{"formula": "CuGaAsCl", "sg": "#9", "xc": "PBE", "shortest distance from Cl to its first shell of neighbours [Å]": 2.307, "longest distance from Cl to its first shell of neighbours [Å]": 2.626}
{"formula": "LaCuTi2O6", "sg": "P4/mmm", "xc": "PBE", "lowest optical phonon at the zone centre (negative if imaginary) [cm⁻¹]": -115.0}
{"formula": "MgSnO2", "sg": "#99", "xc": "r2SCAN", "theoretical band gap [eV]": 1.8}
{"formula": "BaSrIn2O5", "sg": "Cc", "case": "+1% uniaxial strain along [100]", "xc": "HSE06@PBE", "theoretical band gap [eV]": 2.2}
{"formula": "CoCu", "sg": "#187", "xc": "EAM (force field)", "elastic constant C44 [GPa]": 49.45}
{"formula": "rock-salt AgCl", "sg": "#225", "case": "-3% biaxial strain in the (110) plane", "xc": "PBE", "volume [Å³/atom]": 22, "experimental value": "unstrained AgCl (Fm-3m): volume 21.33 Å³/atom (diffraction)"}
{"formula": "Ga4PAs3", "sg": "#38", "case": "+3% biaxial strain in the (001) plane", "xc": "r2SCAN", "volume [Å³/atom]": 23}
{"formula": "Fe4Co3Pd", "sg": "P4/mmm", "xc": "PET-OMat-S (machine-learned potential)", "bulk modulus [GPa]": 170}
{"formula": "Si2CGe", "sg": "#160", "xc": "GFN1-xTB (tight binding)", "volume [Å³/atom]": 17}
{"formula": "SnSeTe", "case": "ultrathin sheet", "xc": "PBE", "density of states within about 0.2 eV of the Fermi level [states/eV per atom]": 0.630}
{"formula": "TiWAl6", "sg": "P4/mmm", "xc": "EAM (force field)", "remark": "doubtful: it relaxed to a cell whose proportions differ from the given one's by over 8%", "bulk modulus [GPa]": 82}
{"formula": "rock-salt CsCl", "sg": "Fm-3m", "xc": "PBE+D3(BJ)", "theoretical smallest direct gap [eV]": 5.056, "experimental value": "CsCl (CsCl type, Pm-3m): band gap 8.3 eV (mostly low-temperature values)"}
{"formula": "Ga2AlAs3", "sg": "#146", "xc": "PBEsol", "hole mass (harmonic mean over directions) [m_e]": 0.110}
{"formula": "Sc3C2F", "sg": "#164", "case": "P-3m1 order with 33% unlike pairs", "xc": "PBEsol", "volume [Å³/atom]": 13}
{"formula": "Rb2MgNiF6", "sg": "#166", "xc": "r2SCAN", "net moment [μB/atom]": 0.2}
{"formula": "InGaAl2O6", "sg": "#8", "xc": "revPBE", "hole mass (harmonic mean over directions) [m_e]": 3.583}
{"formula": "IrCoGeSi", "sg": "#4", "case": "-1.5% uniaxial strain along [100]", "xc": "PBE", "longest distance from Ge to its first shell of neighbours [Å]": 2.997, "mean transverse strain [%]": 0.583}
{"formula": "rutile GeO2", "sg": "P42/mnm", "xc": "GW (G0W0@PBE)", "theoretical band gap [eV]": 3.6, "experimental value": "band gap 4.68 eV (rutile)"}
{"formula": "W3MoSe8", "sg": "#25", "case": "+3% uniaxial strain along [010]", "xc": "PET-OMat-S+D3(BJ) (machine-learned potential)", "energy relative to the unstrained cell [meV/atom]": 2.704, "uniaxial stress, positive in tension [GPa]": 1.351}
{"formula": "ZnHgS2", "sg": "#123", "xc": "PBE", "lowest optical phonon at the zone centre (negative if imaginary) [cm⁻¹]": -99.02}
{"formula": "Sc4InN5", "sg": "#12", "case": "-1.6% biaxial strain in the (001) plane", "xc": "PBE", "remark": "doubtful", "energy relative to the unstrained cell [meV/atom]": 8.203}
{"formula": "CdGeBr6", "sg": "R3", "xc": "PBE+D3(BJ)", "energy of formation [eV/atom]": -0.8}
{"formula": "Mg2H2GeO5", "sg": "#44", "xc": "PBEsol", "mean electron mass [m_e]": 0.44}
{"formula": "2H-SiC", "xc": "PW91", "theoretical band gap [eV]": 2.3, "experimental value": "band gap 3.2 eV (2H)"}